Calculated properties

AM05 gives AgCuCl2 [R3m] (P = 6 GPa) an average volume per atom of 19.0 Å³ per atom.

LDA predicts that Mn3Ir [P6_3/mmc] has a D(E) averaged from about 0.2 eV below to about 0.2 eV above E_F of 1.060 states/eV per atom.

LDA gives ScGe2InTe5 [P3m1] an average volume per atom of 27.0 Å³ per atom.

rev-vdW-DF2 predicts that Sn8S3Se3Te2 [Pm] (under uniaxial strain of +3% in the [100] direction) has a d_max from Se to its first coordination shell of 2.812 Å and a mean lateral strain ε_lat of -0.868 %.

SCAN predicts that Ca6AuSiN2 [Fm-3m] has an enthalpy of formation of -0.86 eV atom⁻¹.

LDA predicts that LiPtAgGa [F-43m] has a D(E) averaged from about 0.2 eV below to about 0.2 eV above E_F of 0.315 states/eV per atom and a Fermi velocity averaged over the Fermi surface of 10.15 10⁵ m/s.

PBEsol gives ScInSi2O7 [C2] a directional harmonic mean hole mass ⟨1/m_h*⟩⁻¹ of 2.230 m_e.

PBE gives WMoCo6 [P-6m2] (under uniaxial strain of -1.5% in the [11-20] direction) a D(E) averaged from about 0.2 eV below to about 0.2 eV above E_F of 0.730 states/eV per atom, a spin polarization P close to the Fermi level of -12.27 %, a maximum atom-resolved spin moment of 0.386 Bohr magnetons, an energy relative to the unstrained structure of 3.407 meV per atom and a tension-positive uniaxial stress of -6.124 GPa.

PBEsol predicts that manganese gallium nitride [Pm-3m] (spin-unpolarized) has a D(E) averaged from about 0.4 eV below to about 0.4 eV above E_F of 1.386 states/eV per atom and an energy difference ΔE with respect to the ferromagnetically initialised state of 103.8 meV per Mn atom.

rSCAN gives AgInFe4O8 [F-43m] (remark: not the ground state; doubtful: it includes the strain energy of another functional's geometry) an enthalpy of formation of -1.44 eV atom⁻¹.

LDA predicts that TiAlN2 [P3m1] has a net spin moment of 0.02 μB/atom.

PBE gives In4AlP4Bi [Cm] a calculated bandgap of 0.00 eV.

GW (G₀W₀@PBE) gives 3C-aluminum nitride a calculated minimum direct band gap of 5.761 eV. Experiment gives AlN (F-43m) a smallest direct gap of 5.93 eV (film, spectroscopic ellipsometry).

PBEsol predicts that a sheet of Sn5S9Se has a directional harmonic mean hole mass ⟨1/m_h*⟩⁻¹ of 0.423 m_e.

HSE06 gives CsMnAs2Te7 [C2] a calculated bandgap of 0.00 eV.

PBE predicts that Sr2PtO2S2 [Imm2] (P = 9 GPa) has an average volume per atom of 17.6 Å³ per atom.

LDA gives MnAu [Pm-3m] (remark: not the ground state) an average volume per atom of 15.2 Å³ per atom.

LDA predicts that rhombohedral germanium telluride (P = 4.5 GPa) (remark: without LO-TO splitting) has a top zone-centre optical mode of 124 1/cm. In experiments on GeTe (rhombohedral, R3m) at ambient pressure, the highest zone-centre phonon is 122 cm⁻¹ (A1 mode, Raman).

LDA gives Mo2Ni [P-3m1] an enthalpy of formation of 0.24 eV atom⁻¹.

PBE+U gives GdCo12Cu [Fm-3c] an average volume per atom of 12.6 Å³ per atom.

PBE0@PBE gives InGaAl2Se6 [Pm] a calculated minimum direct band gap of 2.443 eV.

MACE-MPA-0 (machine-learned potential) predicts that rock-salt zinc sulfide [Fm-3m] has an average volume per atom of 16.5 Å³ per atom. Experimentally, ZnS (4-layer polytype, P63mc) has a volume of 19.81 Å³/atom (diffraction).

PBEsol gives Mg2ZnO3 [P-3m1] (under biaxial strain of +3% in the (0001) plane, other dimensions fixed) a static k value of 18.8.

PBEsol gives BaMnZn2 [P4/mmm] (ferromagnetic) a net spin moment of 0.88 μB/atom.